Computed values

Calculations on neutral Cu(i) in RbSbO2 (space group C2/c, #15) (periodic cell with 32 atoms) with DFT-HSE06 yield a displacement d_max of the most displaced host atom of 0.634 Å.
With DFT-r2SCAN, we obtain for Bi(Sn) in Sn2Rh (space group I4/mcm, #140) (1 in every 16 substituted) an energy of substitution of 0.63 eV.
With DD-RSH-CAM, we obtain for neutral V(Cu) in InCuSrSe3 (space group P21/m, #11) (periodic cell with 24 atoms) (remark: doubtful) a net spin magnetic moment per cell of 0.000 Bohr magnetons and a maximum spin magnetic moment on a single atom of 0.000 Bohr magnetons.
With DFT-r2SCAN, we obtain for MnRhAsO (space group P4/nmm) a N(E) within ~0.4 eV of E_F of 0.226 states/eV per atom and a maximum spin magnetic moment on a single atom of 3.940 Bohr magnetons.
Calculations on a (11-20)-oriented ordered CdS0.2Se0.2Te0.6 surface (space group R3m, #160) (6.7-Å-thick slab) with PET-OMat-S (machine-learned potential) yield a surface energy per unit area of 0.21 J/m^2.
With PBEsol+SOC, we obtain for In (space group Im-3m, #229) a N(E) within ~0.4 eV of E_F of 0.500 states/eV per atom.
Calculations on Pd2Hf2Te7Cl (space group C2/m, #12) (small pair separation) with MS-PBEl (remark: doubtful: it includes the strain energy of another functional's geometry) yield an E_int of the pair (< 0 for attraction) of -0.179 eV.
Calculations on ordered Si0.5Ge0.5O2 (space group I-4, #82) with DFT-PBEsol yield a median photon energy hν for optical transitions of 11.19 eV and a mixing energy relative to SiO2 and GeO2 in the I-42d structure of 12.33 meV atom⁻¹.
With optPBE-vdW, we obtain for neutral V(Ru) (site 2 of 8) in ordered W0.75Mo0.25Ru3 (space group Pmm2, #25) (periodic cell with 32 atoms) a N(E) within ~0.4 eV of E_F of 0.995 states/eV per atom.
Calculations on a neutral Mg vacancy (20-fold site) in Mg3Ag2Al7 (space group R-3m) (48-atom cell) with DFT-PBEsol yield a N(E) within ~0.4 eV of E_F of 0.351 states/eV per atom.
Experiment gives TeO3 (R-3c) a band gap of 3.25 eV (VF3-type rhombohedral (phase I, beta-TeO3), powder). With DFT (LDA), we obtain for TeO3 (space group R-3c) a calculated maximum gap around the Fermi energy of 1.427 eV and a calculated E_LUMO − E_HOMO of 1.427 eV.
Calculations on CaYSeS (space group R3m) with TM (remark: doubtful: it includes the strain energy of another functional's geometry) yield a formation energy from the elements of -2.09 eV per atom.
Calculations on Te substituting for As (site 2 of 2) in In8N3As5 (space group I-4m2) (1 in 10) with DFT-HSE06 yield an energy of substitution of -0.10 eV.
With MGGAC, we obtain for a two-dimensional (2D) nanosheet of MoTe2 a valence band maximum below the vacuum level of 5.36 eV.
With DFT (LDA), we obtain for HfZrPt12Ag2 (space group I4/mmm) (remark: doubtful: it includes the strain energy of another functional's geometry) a formation energy from the elements of -0.57 eV per atom.
With DFT-PBEsol, we obtain for a (110)-oriented SnNbTi2 surface (space group Ama2, #40) (4.3-Å-thick slab) a work function φ of 3.98 eV.
Calculations on the (101) surface of Rb2Hg2SnI4 (space group I4/mmm) (12.5 Å film) with DFT-r2SCAN yield a surface energy per unit area of 0.10 J/m^2.
With DFT-HSE06, we obtain for a (110)-oriented Au4VSc surface (space group P4/mmm, #123) (9.7-Å-thick slab) a N(E) within ~0.2 eV of E_F of 0.363 states/eV per atom and a maximum spin magnetic moment on a single atom of 2.643 Bohr magnetons.
With HISS, we obtain for a (10-11)-oriented AsTe2 surface (space group P-3m1, #164) (15.0-Å-thick slab) (remark: doubtful) a N(E) within ~0.2 eV of E_F of 0.352 states/eV per atom.
Calculations on neutral V(Ta) (site 3 of 3) in Mo6Ta5Zr (space group C2/m, #12) (periodic cell with 24 atoms) with DFT-PBEsol (remark: doubtful: it relaxed to a cell whose proportions differ from the given one's by over 8%) yield a N(E) within ~0.4 eV of E_F of 0.976 states/eV per atom.
With MS1, we obtain for neutral V(Ga) (next to 3 N and 1 P) in AlGa5N3P3 (space group Cm, #8) (36-atom cell, μ_i = μ_i(pure element)) (remark: doubtful: it includes the strain energy of another functional's geometry) a ΔE_f of 4.39 eV.
With DFT-PBEsol, we obtain for Sc(Ni) in L12 Ni3Pt (1 in every 24 substituted) a cell parameter a of 3.622 Å, a mean dopant–neighbour distance over the 12 closest atoms of 2.617 Å and an atomic volume change ΔΩ/Ω_0 of 1.801 %.
Calculations on a (100)-oriented VBaAs2O8 surface (space group C2/m, #12) (4.1-Å-thick slab) with DFT-r2SCAN yield a magnetic moment per atom of 0.08 μB per atom.
Calculations on neutral V(Sr) (site 1 of 2) in Sr8Sb5Te (space group I-4, #82) (28-atom cell, μ_i = μ_i(pure element)) with SevenNet-l3i5 (machine-learned potential) yield a ΔE_f of 2.49 eV.